cubic La₃Cu₃Bi₄ (I4̄3d, No. 220); HSE06; computed smallest valence-to-conduction band separation at the same k-point 0.59 eV
cubic Lu₄C₃ (I4̄3d, No. 220); HSE06; computed smallest valence-to-conduction band separation at the same k-point 1.21 eV
triclinic Cs₂NiTcO₆ (P1̄, No. 2); r2SCAN+U; computed band gap Eg 1.12 eV
tetragonal VRuRhZn (P4/nmm, No. 129); r²SCAN; r2SCAN (∂p/∂T)_V at 300 K 5.66 MPa/K
hexagonal ZrNiSi (P6̄2m, No. 189); r²SCAN; magnetic moment 0.00 μB/atom
orthorhombic BaPbCu₄O₆ (C222₁, No. 20); r²SCAN; ρ 6.96 g/cm^3; energy of cohesion 4.30 eV atom⁻¹
RbMnS2 (C2/c); r²SCAN; largest atomic magnetic moment 3.23 Bohr magnetons; μ_0M_s 0.00 T; energy of the lowest non-ferromagnetic order relative to the ferromagnetic state -173 meV per magnetic atom
cubic Ti₂TcFe (Fm3̄m, No. 225); r²SCAN; atomic volume 13.9 Å³ per atom
hexagonal TlB₂F₇ (P6̄m2, No. 187); r2SCAN0; computed smallest valence-to-conduction band separation at the same k-point 8.73 eV; computed band gap with SOC 7.91 eV; ρ 3.50 g/cm^3; energy relative to the most stable decomposition products 30 meV/atom
2H-tungsten ditelluride; r2SCAN+rVV10; atomic volume 26.5 Å³ per atom
monoclinic CsHgOF (P2₁/m, No. 11); HSE06; atomic volume 29.3 Å³ per atom
trigonal HgPt₂Se₃ (P3̄m1, No. 164); HSE06+D3; atomic volume 20.1 Å³ per atom [experimental value: HgPt2Se3 (C2/m): volume = 23.82 Å³/atom (diffraction)]
DyPd2In (Fm-3m); r²SCAN; ρ 10.63 g/cm^3; energy relative to the most stable decomposition products 6 meV/atom; electronic density of states at the Fermi level N(EF) 0.48 per eV per atom
cubic Li₅Mg₃N₄ (P4̄3m, No. 215); r²SCAN; computed band gap Eg 0.00 eV
tetragonal niobium oxytrichloride (NbOCl₃) (P4̄2₁m, No. 113); r2SCAN+rVV10; shear modulus 11.8 GPa; Young's modulus (Y) 29 GPa
Mn7Ni16Si6 (Fm-3m); r2SCAN+rVV10 (remark: the magnetic order is undecided); largest atomic magnetic moment 3.87 Bohr magnetons; μ_0M_s 1.07 T; absolute DOS spin polarization at EF 5 %
tetragonal CaCuSF (P4/nmm, No. 129); HSE06; magnetic moment 0.00 μB/atom
rhombohedral Rb₂KYF₆ (R3, No. 146); HSE06; computed band gap Eg 8.32 eV
cubic MnCoIrGe (F4̄3m, No. 216), transition: Curie; PBE linear response; paramagnetic Curie temperature θp from linear-response theory 807 K; width of the magnon spectrum calculated by linear response 518 meV; linear-response spin-wave stiffness constant 634 meV Å²
tetragonal sodium carbide (Na₂C₂) (I4/mmm, No. 139); r²SCAN; magnetic moment 0.00 μB/atom
ScMnSb (P4/nmm); r²SCAN; largest atomic magnetic moment 3.65 Bohr magnetons; μ_0M_s 0.62 T; absolute DOS spin polarization at EF 39 %; energy of the lowest non-ferromagnetic order relative to the ferromagnetic state 27 meV per magnetic atom
Cu2CoCl6 (Pnnm); r2SCAN+rVV10; atomic volume 20.4 Å³ per atom
rhombohedral Hg₂MnTeO₆ (R3̄, No. 148); r2SCAN+U; atomic volume 12.5 Å³ per atom
orthorhombic LuPtAl (Pnma, No. 62); r²SCAN; atomic volume 18.7 Å³ per atom